DFT results

1. LAU-type SiO2 at 216 K and 3 bar, Kr alone: our DFT code (PBE-D4) guest diffusion barrier 7.10 RT, log10 of the zero-pressure isotherm slope (Henry constant) in mmol/(g bar) 3.30
2. LaPdBi intermetallic [P4/nmm], (001) slab: r²SCAN+rVV10 surface energy γ 0.6 J/m2
3. Cs6LaSc(AsO4)4 [C2/m]: r²SCAN (remark: with a line 88% as strong at 747 cm⁻¹) frequency of the most intense infrared-active mode 807 1/cm
4. ordered ReTe0.75Se1.25 [P1], H_i defect: r²SCAN+rVV10, against HSE06's band edges donor transition level below the conduction band minimum 0.54 eV, acceptor level of interstitial hydrogen above the valence-band maximum 0.91 eV, deepest defect energy level (above the VBM or below the CBM, whichever is closer) 0.54 eV
5. InP:C (N_C = 1×10¹⁵ cm⁻³, ε = +0.5%): VASP (r²SCAN) (remark: the next with an even envelope) energy separation to the next level 23.2 meV
6. CrB-type SrSi: r²SCAN mean atomic volume 28 Å3/atom; vs lab value: volume 27.64 Å³/atom (diffraction)
7. Ba3GeO5 [P4/ncc]: the study of doping limits (r²SCAN, against HSE06's band edges) p-type doping limit relative to the valence band maximum 0.74 eV, n-type doping limit below the conduction band minimum 1.05 eV
8. Si: silicon with 2 Si removed, in charge state −1, structure 2bf041: our DFT code (PBEsol) relative energy (starting structure = 0) -1.29 eV
9. Pr3Pd6Ga2 intermetallic [Im-3m]: r²SCAN mean atomic volume 20 Å3/atom
10. B2 YIn [Pm-3m], (111) surface: GGA-PBE surface energy γ 1.0 J/m2
11. Hg2TiO4 (mercury titanium oxide) [Fddd]: r²SCAN+rVV10 formation energy from the elements -1.6 eV per atom
12. 10^16.1 cm⁻³ Be-doped Cu2O from growth at 1100 °C and anion share 1: our DFT code (r²SCAN) acceptor ionisation energy 0.145 eV, log10 concentration at the solubility limit (at./cm³) 13.29, chemical potential excess over saturation 0.766 eV
13. CaY2Cu3Si3 (calcium yttrium copper silicide) [P-6m2]: r²SCAN mean atomic volume 19 Å3/atom
14. 2H-AgCoO2 [P63/mmc]: HSE calculated band gap E_g 2.8 eV
15. Ba3Rh7B6 (barium rhodium boride) [F222]: r²SCAN formation energy from the elements -0.5 eV per atom
16. MoS2 with 30% WS2, doped with 10^20.7 cm⁻³ Nb, grown at 800 °C with anion share 0.75 and 10^−4 bar of hydrogen, annealed at 675 °C: our DFT code (r²SCAN) (remark: hydrogen from H2 or its compound with the anion, whichever gives it the lower chemical potential; in holes, at the solubility limit) common logarithm of the doping limit per cubic centimetre 20.65
17. NbO2Br [Ama2]: HSE calculated band gap E_g 2.6 eV
18. 10^17.9 cm⁻³ P-doped ZnTe from growth at 750 °C and anion share 0.45: our DFT code (r²SCAN) log₁₀(p/cm⁻³) 17.93, acceptor ionisation energy 0.0447 eV, chemical potential excess over saturation -0.781 eV
19. LuOsGe [I4/mmm]: r²SCAN formation energy from the elements -0.2 eV per atom
20. ordered NiSn0.25Ge0.75 [P21/m]: r²SCAN formation energy from the elements -0.2 eV per atom
21. La3Mg3Ni2Au [P-62m]: a learned potential, on a structure that the potential relaxed and DFT didn't mean atomic volume of the structure optimised with a machine-learned potential and not with DFT 22.90 Å3/atom, MLFF formation energy E_form of the MLFF-optimised structure without DFT re-optimisation -0.380 eV per atom, ML-potential decomposition energy (negative if stable, structure relaxed by the potential and not by DFT) 1 meV/atom
22. rhombohedral LaOF [R-3m]: r²SCAN+rVV10 total magnetic moment per atom 0.0 μB per atom
23. Na2MgCl4 (sodium magnesium chloride) [Pbam]: r²SCAN+rVV10 formation energy from the elements -2.2 eV per atom
24. Li2AuSn intermetallic [F-43m]: GGA-PBE formation energy from the elements -0.5 eV per atom